Q: What does DFT-r2SCAN give for CuAl2-type Mo2B?
A: The mean atomic volume is 12 Å3/atom.
Experimentally, Mo2B (I4/mcm) has a volume of 12.15 Å³/atom (diffraction).

Task: estimate the DFT-r2SCAN result for vacancy-ordered double perovskite Cs2TeI6.
Answer: mean atomic volume 47 Å3/atom

Q: What does DFT-HSE06 give for hexagonal SnCaN2 in #194?
A: The mean atomic volume is 13 Å3/atom.

Task: estimate the DFT-r2SCAN result for trigonal MoTiMgO6 in #143.
Answer: mean atomic volume 11 Å3/atom

Q: What does optB86b-vdW give for 2H-MoTe2?
A: The mean atomic volume is 25 Å3/atom.
Experiment gives it a volume of 24.96 Å³/atom (diffraction).

Q: What does DFT-r2SCAN give for tetragonal EuCa3Cl4F4 in #99?
A: The mean atomic volume is 18 Å3/atom.

Q: What does DFT-r2SCAN give for rhombohedral Th3Y4NaAs6Te2 in #166?
A: The mean atomic volume is 27 Å3/atom.

Task: estimate the DFT-r2SCAN result for YSbSi2As8Te6 in P-1.
Answer: mean atomic volume 33 Å3/atom

Q: What does r²SCAN+U+rVV10 give for Fe9Si12B3O40NH8 in Cm?
A: The mean atomic volume is 14 Å3/atom.

Q: What does DFT-r2SCAN give for Zr3Ir3SiP2 in Pnma?
A: The mean atomic volume is 16 Å3/atom.

Q: What does DFT-r2SCAN give for orthorhombic CdLi2SiSe4 in #62?
A: The mean atomic volume is 25 Å3/atom.

Q: What does DFT-r2SCAN give for hexagonal BaO in #194?
A: The mean atomic volume is 25 Å3/atom.

Q: What does DFT-r2SCAN give for CsSc16N16 in I4/mmm?
A: The mean atomic volume is 12 Å3/atom.

Q: What does DFT-r2SCAN give for Zr15N16 in P-6m2?
A: The mean atomic volume is 12 Å3/atom.

Task: estimate the DFT-HSE06 result for trigonal ReK3O5 in #152.
Answer: mean atomic volume 18 Å3/atom

Task: estimate the DFT-r2SCAN result for orthorhombic ZrHf2N4 in #63.
Answer: mean atomic volume 12 Å3/atom

Task: estimate the DFT-HSE06 result for rhombohedral ordered K1.5Na0.5Sn2O3 in #146.
Answer: mean atomic volume 20 Å3/atom

Task: estimate the DFT-HSE06 result for Mg2Al2O5 in Pmma.
Answer: mean atomic volume 9 Å3/atom

Task: estimate the DFT-r2SCAN result for tetragonal Ni2LaGe2 in #139.
Answer: mean atomic volume 17 Å3/atom

Task: estimate the DFT-r2SCAN result for monoclinic La3O7 in #8.
Answer: mean atomic volume 16 Å3/atom

Q: What does DFT-r2SCAN give for orthorhombic Ta2CaO6 in #60?
A: The mean atomic volume is 13 Å3/atom.
Experimentally, Ta2CaO6 (Pnma) has a volume of 12.41 Å³/atom (diffraction).

Task: estimate the DFT-r2SCAN result for monoclinic TaAlO4 in #13.
Answer: mean atomic volume 10 Å3/atom
As measured, TaAlO4 (C2/m) has a volume of 11.73 Å³/atom (diffraction).

Q: What does DFT-r2SCAN give for HfZr2N2Te in P63/mmc?
A: The mean atomic volume is 15 Å3/atom.

Task: estimate the DFT-r2SCAN result for orthorhombic Pt3CaO6 in #65.
Answer: mean atomic volume 12 Å3/atom

Q: What does DFT-r2SCAN give for tetragonal CoFe6Ge in #123?
A: The mean atomic volume is 12 Å3/atom.

Task: estimate the DFT-r2SCAN result for LiIn2N2 in P63/mmc.
Answer: mean atomic volume 14 Å3/atom

Task: estimate the DFT-HSE06 result for rhombohedral CuErO2 in #166.
Answer: mean atomic volume 15 Å3/atom

Q: What does DFT-r2SCAN give for rhombohedral TaInF6 in #166?
A: The mean atomic volume is 17 Å3/atom.

Q: What does r²SCAN+rVV10 give for tetragonal Bi2B3Br3 in #140?
A: The mean atomic volume is 27 Å3/atom.

Task: estimate the DFT-r2SCAN result for monoclinic Ti4Cu2O9 in #12.
Answer: mean atomic volume 13 Å3/atom

Q: What does DFT-PBEsol give for MoO3-II in P21/m?
A: The mean atomic volume is 14 Å3/atom.
In experiments on MoO3 (Pnma), the volume is 12.68 Å³/atom (diffraction).

Task: estimate the r²SCAN+rVV10 result for triclinic RuBiO5 in #1.
Answer: mean atomic volume 16 Å3/atom